At the HSE06@PBE level, an As_S center in orthorhombic silicon(IV) sulfide (1 in every 24 substituted) shows a calculated energy separation between the highest filled and lowest empty states of 1.618 eV, a total spin moment m_s of the cell of 1 μB and a maximum local spin moment of 0.275 μB.
At the BLYP level, the (010) surface of WP2 (Cmc21) (11.1 Å film) shows a calculated VBM–CBM gap of 0.0 eV. Experimentally, bulk WP2 (Cmc21) has a band gap of 0 eV (a metal, no gap).
According to PBEsol, B substituting for C in Ti2CN (P4/mmm) (1 in 8) has a DOS within ~0.4 eV of E_F of 0.290 states/eV per atom.
According to PBE, iron trigallide (P42/mnm, No. 136) has a calculated VBM–CBM gap of 0.4 eV.
At the r2SCAN level, a (100) slab of HfPtGe2 (Pmn21, No. 31) (5.8 Å thick) (remark: doubtful) shows a DOS within ~0.2 eV of E_F of 0.251 states/eV per atom.
At the PBEsol level, a neutral Ti vacancy (site 2 of 3) in Ti3PtSi4 (Pm) (32-atom cell, from the pure elements) shows an E_form of 1.9 eV.
According to PET-OMat-S (machine-learned potential), the (11-20) surface of InGaPAs (R3m) (6.2 Å film) has an E_surf of 0.6 J m-2.
According to PBE, MgZn3O4 (P3m1, No. 156) has a calculated smallest direct gap of 1.161 eV. Experiment gives MgZn3O4 (alloy, P63mc) a band gap of 3.83 eV (film, optical absorption).
According to rev-vdW-DF2, a two-dimensional (2D) nanosheet of CuSn3O4 (I4mm, No. 107) (2-layer) (remark: doubtful) has a vacuum work function of 4.9 eV.
At the LDA level, a neutral V_Si center (4-fold site) in Ge3Si3N8 (R-3m, No. 166) (28-atom supercell, referenced to the pure elements) (remark: doubtful: it includes the strain energy of another functional's geometry) shows an E_form of 10.5 eV.
At the rev-vdW-DF2 level, a two-dimensional (2D) nanosheet of Pb3SnO4 (Pm, No. 6) (2-layer) shows a cleavage energy of 0.4 J m-2.
At the LDA level, a (010) slab of TiNbSi4 (Amm2, No. 38) (7.0 Å thick) shows a vacuum work function of 4.8 eV.
At the r2SCAN level, a neutral V_Sb center (next to 1 Al and 3 B) in BAlSb2 (R3m, No. 160) (periodic cell with 28 atoms) shows a DOS within ~0.4 eV of E_F of 0.184 states/eV per atom.
According to SCAN, a (11-20) slab of GaAl4P5 (R3m, No. 160) (7.8 Å thick) (remark: doubtful: it includes the strain energy of another functional's geometry) has an E_surf of 1.0 J m-2.
At the PBE+D3(BJ) level, In4Ga2Se5S (Cm, No. 8) shows a calculated VBM–CBM gap of 0.5 eV.
At the r2SCAN level, the (010) surface of MgAl5 (C2/m) (7.3 Å film) shows a DOS within ~0.2 eV of E_F of 0.441 states/eV per atom.
At the LDA level, a neutral Li_i center in ScGa2N3 (P3m1, No. 156) (periodic cell with 48 atoms) (remark: doubtful: the moment doesn't fit the electron count, so bands are partly filled on this k-mesh) shows a total spin moment m_s of the cell of 0.875 μB and a maximum local spin moment of 0.063 μB.
According to PBEsol, a Ga_Hg center (next to 3 Se and 1 Te) in Hg2SeTe (R3m, No. 160) (1 in every 14 substituted) has a unit-cell edge length a of 4.465 Å, a lattice parameter c of 21.93 Å, a mean distance between the dopant and its 4 nearest neighbours of 2.539 Å and an atomic volume change ΔΩ/Ω_0 of -0.752 %.
According to vdW-DF-cx, the (10-10) surface of Hf3Sb2S3 (P-62m) (18.7 Å film) (remark: doubtful: it includes the strain energy of another functional's geometry) has an E_surf of 1.4 J m-2.
According to HSEsol, InGa3Se2S2 (P3m1) has a calculated maximum bandgap in the neighbourhood of the Fermi energy of 1.735 eV and a calculated energy separation between the highest filled and lowest empty states of 1.735 eV.
At the SCAN level, a two-dimensional (2D) nanosheet of BiSbSeTe2 shows an effective mass of electrons of 0.10 mₑ.
According to PBE, a neutral Cl_Br center in Na3Cl2Br (P-6m2, No. 187) (24-atom supercell, referenced to the pure elements) has an E_form of -0.4 eV.
At the r2SCAN level, Ga4AlPAs4 (Cm, No. 8) shows a calculated maximum bandgap in the neighbourhood of the Fermi energy of 1.312 eV and a calculated energy separation between the highest filled and lowest empty states of 1.312 eV.
According to PBE, C substituting for N in a sheet of BN (1 in 16) has a total spin moment m_s of the cell of 1 μB and a maximum local spin moment of 0.284 μB.
At the PBEsol level, a (11-20) slab of FePtNi (P3m1, No. 156) (6.6 Å thick) shows a DOS within ~0.2 eV of E_F of 0.971 states/eV per atom, an electron spin polarization in an energy window around E_F of -45.01 % and a maximum local spin moment of 3.022 μB.
At the PBE level, a (0001) slab of hcp aluminium (11.7 Å thick) shows a DOS within ~0.2 eV of E_F of 0.421 states/eV per atom.
At the MACE-MPA-0+D3(BJ) (machine-learned potential) level, Cd2Zn5O7 (R3m, No. 160) shows a Hill shear modulus of 29.28 GPa, an isotropic Young's modulus in the Voigt–Reuss–Hill (VRH) scheme of 81.15 GPa, a second-order elastic constant C11 of 166.3 GPa, a second-order elastic constant C12 of 89.32 GPa, a second-order elastic constant C13 of 87.04 GPa and a second-order elastic constant C33 of 211.4 GPa.
At the LDA level, a neutral V_Mg center (site 4 of 7) in Mg14MoGa (Amm2, No. 38) (periodic cell with 32 atoms) shows a DOS within ~0.4 eV of E_F of 0.510 states/eV per atom.
At the PBEsol level, a (110) slab of ZrVC2 (P4/mmm, No. 123) (6.7 Å thick) shows a mean nearest-neighbor separation of 2.117 Å, a slab thickness between the outermost nuclei of 4.486 Å and a minimum interatomic distance of 1.960 Å.
According to SevenNet-0 (machine-learned potential), a neutral V_F center in CsRbFCl (P4mm, No. 99) (32-atom supercell, referenced to the pure elements) has an E_form of 3.3 eV.
At the PBE+D3(BJ) level, W2SSe3 (P-1, No. 2) shows a calculated maximum bandgap in the neighbourhood of the Fermi energy of 0.827 eV and a calculated energy separation between the highest filled and lowest empty states of 0.827 eV.
At the RPBE level, a (010) slab of NbVO5 (Cm, No. 8) (9.3 Å thick) shows a VBM depth below vacuum of 6.3 eV.